Q: What does vdW-DF2 give for CuInTe2 in I-42d, tetragonal?
A: The longitudinal speed of sound is 3.21 km/s, the transverse speed of sound is 1.72 km/s and the Debye temperature is 174 K.
Measurements on CuInTe2 (I-42d) find a longitudinal speed of sound of 3.516 km/s (polycrystal, 295 K, ultrasonic pulse-echo), a transverse speed of sound of 1.85 km/s (at room temperature, by ultrasonic pulse-echo, on a polycrystal) and a Debye temperature of 195 K (chalcopyrite, calorimetric, 0 K value, low-temperature specific heat).

Q: What does BEEF-vdW give for FeGe2 in I4/mcm, tetragonal?
A: The volume is 15 Å³/atom.

Q: What does PBE+D3 give for triphylite (LiFePO4) (remark: D3 may have made this false)?
A: The spin moment of Fe is 3.29 μB.
Experimentally, LiFePO4 (Pnma) has an ordered moment of 3.93 μB (olivine, single crystal, for Fe, 10 K, single-crystal neutron diffraction).

Q: What does HSE06+D3 give for CsCl-type CsI in Pm-3m, cubic (remark: without LO-TO splitting)?
A: The highest zone-center phonon is 66 cm-1.
Experiment gives it a highest zone-centre phonon of 63.71 cm⁻¹ (measured phonon dispersion).

Task: estimate the PBE+D3 result for Sm4GaSbS9 in Aea2.
Answer: formation energy -1.6 eV/atom

Q: What does mBJ give for Ba2InSbSe5 in Cmc21 (on the r2SCAN+rVV10 structure)?
A: The calculated band gap is 1.4 eV.
When it is measured, the band gap is 1.92 eV (powder).

Task: estimate the LC-ωPBE result for Ba2YInSe5 in Cmc2_1, orthorhombic (on the r2SCAN+rVV10 structure).
Answer: calculated band gap 6.6 eV
Experiment gives Ba2YInSe5 (Cmc21) a band gap of 2.31 eV (powder, diffuse reflectance).

Q: What does r2SCANh give for MnPt in P4/mmm, tetragonal?
A: The lattice constant a is 2.858 Å and the lattice constant c is 3.642 Å.
When it is measured, a = 2.726, c = 3.712 Å (diffraction).

Task: estimate the HSE06 result for perovskite PrScO3.
Answer: electronic permittivity 4.26

Q: What does PBEsol give for TlBiTe2 in R-3m, rhombohedral?
A: The volume is 34 Å³/atom.

Task: estimate the AM05 result for ZnCr2Se4 in Fd-3m, cubic.
Answer: formation energy -0.5 eV/atom

Q: What does BEEF-vdW give for skutterudite PrRu4P12?
A: The lattice constant a is 8.114 Å.
In experiments on it, a = 8.042 Å (filled skutterudite).

Task: estimate the r2SCAN+D3 result for LiF in Fm-3m.
Answer: lattice constant a 3.959 Å
When it is measured, a = 4.027 Å (single crystal, from 2d spacing of (200) planes).

Q: What does PBEsol give for cubic ZrC?
A: The longitudinal speed of sound is 8.30 km/s, the transverse speed of sound is 5.03 km/s and the Debye temperature is 708 K.
In the lab, it shows a longitudinal speed of sound of 8.24 km/s (298 K) and a Debye temperature of 690 K (NaCl type, from elastic constants).

Q: What does B3LYP give for cubic Mg2Ge (on the r2SCAN structure)?
A: The calculated band gap is 1.2 eV.
In the lab, Mg2Ge (Fm-3m) shows a band gap of 0.57 eV (CaF2 type, indirect, optical).

Task: estimate the optB88-vdW result for layered LiVO2 in R-3m, rhombohedral.
Answer: spin moment of V 1.23 μB